DFT results

r2SCAN+rVV10 run on Al2Ca2Se5 (P-3m1) finished: magnetic moment per atom = 0.00 μB/atom
DFT-r2SCAN run on Sr-åkermanite (MgO7Si2Sr2) (P-421m) (remark: without LO-TO splitting) finished: highest optical phonon frequency at Γ = 1007 cm^-1; vs experiment: highest zone-centre phonon 1006 cm⁻¹ (powder, FT-IR absorption in KBr discs)
DFT-r2SCAN run on CoScSn (Pnma) finished: formation energy = -0.45 eV per atom
r2SCAN+rVV10 run on AgInMg2S4 (Pmn21) finished: compression modulus = 61 GPa
DFT-r2SCAN run on Al5CoMn (Cmcm) finished: shear modulus = 79 GPa, Young's modulus of elasticity = 193 GPa
r2SCAN+rVV10 run on AgGaS3Zn (Cm) finished: compression modulus = 75 GPa
DFT-r2SCAN run on HoTaC2 (R-3m) finished: formation energy = -0.69 eV per atom
DFT-HSE06 run on As4Mg2PbSi (I-4) finished: calculated smallest direct gap = 1.32 eV
DFT-r2SCAN run on HfNNb (P4/nmm) finished: volume = 14.1 Å3/atom
AMSET without the carriers' screening of phonons (r2SCAN's bands fitted to HSE06's, with spin-orbit coupling) run on AgCd2GaS4 (Pmn21) finished: fraction of electron scattering due to polar phonons in the pure crystal at 600 K = 95 %, AMSET n-type PF_best/PF_worst at 600 K and the optimal doping for the best axis = 1.1, n-type PF_max at 600 K (AMSET, best axis) = 3.8 μW/(cm K²), σ (AMSET, ne = 10¹⁹ cm⁻³, T = 600 K) = 99 S/cm, μe (n = 10¹⁹ cm⁻³, 600 K, AMSET) = 62 cm² V⁻¹ s⁻¹
DFT-r2SCAN run on CaBi2 (Cmcm) finished: ρ = 8.13 g/cm3, signed distance to the hull of all other phases (positive above) = 7 meV atom⁻¹, energy of cohesion = 2.84 eV per atom, DOS at EF = 0.29 per eV per atom
AMSET without the carriers' screening of phonons (r2SCAN's bands fitted to HSE06's, with spin-orbit coupling) run on BaP2SrZn (Cmc21) finished: electron mobility at 900 K (AMSET) = 17 cm² V⁻¹ s⁻¹, (S²σ)_max (n-type, T = 900 K, AMSET) = 7.8 μW/(cm K²), Seebeck coefficient calculated with AMSET at 900 K and an electron concentration of 10¹⁹ cm⁻³ = -355 μV/K, maximum figure of merit zT under electron doping at 900 K using an assumed lattice thermal conductivity = 0.48, electron mobility μe at 900 K along the second-highest-mobility axis (AMSET) = 9 cm² V⁻¹ s⁻¹, 1/τ_POP (electrons, pure crystal, 900 K) = 228.8 per ps
optB86b-vdW run on 1T-S2Zr (P-3m1) finished: magnetic moment per atom = 0.00 μB/atom
DFT-r2SCAN run on AgBaIn2Sn (1 1 2) surface (I4mm) finished: surface energy per unit area = 0.58 J/m^2
DFT-HSE06 run on cubic O3Sc2 (Ia-3) finished: lattice thermal conductivity κa at room temperature (Boltzmann transport, HSE06 hybrid functional) = 14.25 W m-1 K-1, phononic thermal conductivity κph parallel to the crystallographic b axis at room temperature from the BTE at the HSE06 level = 14.25 W m-1 K-1, lattice thermal cond. κ_latt ∥ c (T = 300 K, HSE06, Boltzmann eq.) = 14.25 W m-1 K-1, phonon mean free path at 50% cumulative lattice thermal conductivity at room temperature (BTE, HSE06) = 71.8 nm, Tr(κL)/3 of the isotope-pure crystal at room temperature from the phonon Boltzmann equation with HSE06 = 14.29 W m-1 K-1, relative weight of the four-phonon channel in the scattering of phonons that carry heat, from HSE06-based Boltzmann transport at room temperature = 2.2 %; vs experiment: thermal conductivity 17 W/(m K) (polycrystal, 300 K), thermal conductivity 16.5 W/(m K) (295 K)
DFT-r2SCAN run on Th3IrSe2 (Immm) finished: shear modulus = 38 GPa, Young's modulus of elasticity = 99 GPa